formula  space group  case  functional  remark  result  measured
CuAu-ordered GaAlN2  P-4m2  P = 10 GPa  r2SCAN meta-GGA  -  cell parameter a 3.095 Å; unit-cell parameter c 4.355 Å; crystallographic density Dx 4.963 g/cc; average nearest-neighbor distance 1.878 Å; min. N–1NN distance 1.863 Å; longest N–neighbour distance in the first coordination sphere 1.922 Å  -
CsCuC2  P4/mmm  on the lattice of RbCuC2  HISS+SOC  without LO-TO splitting  highest Γ-point phonon frequency 2099 cm-1  unstrained CsCuC2 (P42/mmc): highest zone-centre phonon 1945 cm⁻¹ (powder, Raman)
Ca4As2HBr  R-3m  on the lattice of Sr4As2HBr  DFT (PBEsol)  without LO-TO splitting  highest Γ-point phonon frequency 535 cm-1  -
VIrMn  P63/mmc  -  DFT (PBEsol)  -  formation enthalpy -0.3 eV atom⁻¹  -
Mo3Au2  I4/mmm  -  DFT (PBEsol)  -  elastic tensor component C33 305.8 GPa; elastic tensor component C44 99.26 GPa; νH 0.367  -
SnGe5C2  Cmm2  at 8 GPa  OFR2  -  D(E) averaged from about 0.2 eV below to about 0.2 eV above EF 0.199 states/eV per atom  -
BaMgPdCd  R3m  -  DFT (PBEsol)  without LO-TO splitting  highest Γ-point phonon frequency 257 cm-1  -
TiAuCuZn  F-43m  -  PET-OMat-S (machine-learned potential)  -  atomic volume 15 Å³/atom  -
chalcopyrite AgInTe2  -  +2.25% uniaxial strain parallel to [110]  PET-MAD-S 1.6 (machine-learned potential)  without LO-TO splitting  highest Γ-point phonon frequency 162 cm-1  unstrained AgInTe2 (I-42d): highest zone-centre phonon 168 cm⁻¹ (far-infrared reflectivity)
GaAl3P2Sb2  P-4m2  +2% [001] uniaxial strain, lateral dimensions fixed  rev-vdW-DF2  -  calculated lowest direct bandgap 0.702 eV  -
Ta4Au  I4/m  +2% biaxial strain in the (110) plane  HISS  -  calculated band-gap energy 0.0 eV  -
BeInAlS4  I-4  -  r2SCAN meta-GGA  -  crystallographic density Dx 3.156 g/cc; average nearest-neighbor distance 2.191 Å; cell parameter a 5.402 Å; unit-cell parameter c 10.06 Å; average distance from S to its 3 nearest neighbors 2.286 Å  -
BaPbF6  R-3m  -  r2SCAN+rVV10  -  atomic volume 16 Å³/atom  volume 15.08 Å³/atom (diffraction)
K2ThSnSe2S2  P2/m  -  PET-MAD-S 1.6+D3(BJ) (machine-learned potential)  -  compression modulus 35 GPa  -
CuPt4  I4/m  -  MACE-MPA-0 (machine-learned potential)  -  compression modulus 227 GPa  -
In3Ga2As2P3  R3m  -  SevenNet-0 (machine-learned potential)  -  compression modulus 52 GPa  -
BiSbO4  I41/a  -  r2SCAN+rVV10  -  electron effective mass 0.73 mₑ  -
MgRhNi2C  P4/mmm  -  DFT (PBEsol)  -  frequency of the lowest Γ-point optical mode (negative values denote imaginary frequencies) 129.9 cm-1  -
HgZn2S3  C2  -  PET-OMat-S (machine-learned potential)  -  compression modulus 51 GPa  -
Pb4CGe3  P-4m2  (001)-plane biaxial strain: -3%  MACE-MPA-0 (machine-learned potential)  -  frequency of the lowest Γ-point optical mode (negative values denote imaginary frequencies) 31.80 cm-1  -
ZnTe  P6_3mc  P = 4 GPa  CHGNet 0.3.0+D3(BJ) (machine-learned potential)  without LO-TO splitting  highest Γ-point phonon frequency 201 cm-1  ZnTe (F-43m) at ambient pressure: highest zone-centre phonon 176.8 cm⁻¹ (inelastic neutron scattering at room temperature)
Na2BiInTe4  P2/m  -  SevenNet-0 (machine-learned potential)  -  G_VRH 12.09 GPa; E_Hill 31.49 GPa; νH 0.302; aggregate compressional wave velocity VP 2.749 km s⁻¹; speed of sound (shear waves, polycrystal) 1.465 km s⁻¹; elastic Debye temperature θD 152.8 K  -
InGaAt6  C2  -  DFT-LDA  -  hole effective mass mh* harmonically averaged over directions 0.859 mₑ; energy of mixing ΔE_mix (reference states: InAt3 and GaAt3, both in space group C2/m) 3.915 meV per atom  -
Ti3C2  R3m  -  r2SCAN meta-GGA  -  formation enthalpy -0.9 eV atom⁻¹  -
Mg2Si2PSbAs2  C2  (001)-plane biaxial strain: +3%  HSE06 hybrid DFT  -  calculated band-gap energy 1.6 eV  -
Sn2Zn2SSe3  R3m  -  r2SCAN meta-GGA  -  electron effective mass 0.70 mₑ  -
W2Nb  Cmcm  -  r2SCAN meta-GGA  -  D(E) averaged from about 0.2 eV below to about 0.2 eV above EF 0.403 states/eV per atom  -
In4SnO8  C2/m  -  MACE-MPA-0 (machine-learned potential)  -  atomic volume 15 Å³/atom  -
Pt2Ni2CuRu3  Fmmm  (001)-plane biaxial strain: -2%  DFT-LDA  -  D(E) averaged from about 0.2 eV below to about 0.2 eV above EF 1.442 states/eV per atom  -
BaCa3Te4  Pm-3m  -  MACE-MPA-0 (machine-learned potential)  -  G_VRH 22.19 GPa; E_Hill 54.97 GPa; elastic tensor component C11 77.09 GPa; elastic tensor component C12 14.01 GPa; elastic tensor component C44 17.49 GPa; νH 0.238  -
MnP-type RuP  -  -  r2SCAN meta-GGA  -  atomic volume 13 Å³/atom  -
antiperovskite Co3InN  -  -  r2SCAN+rVV10  -  D(E) averaged from about 0.2 eV below to about 0.2 eV above EF 0.326 states/eV per atom; spin polarization ratio near the Fermi energy -48.69 %; maximum site-projected spin moment 1.098 Bohr magnetons  -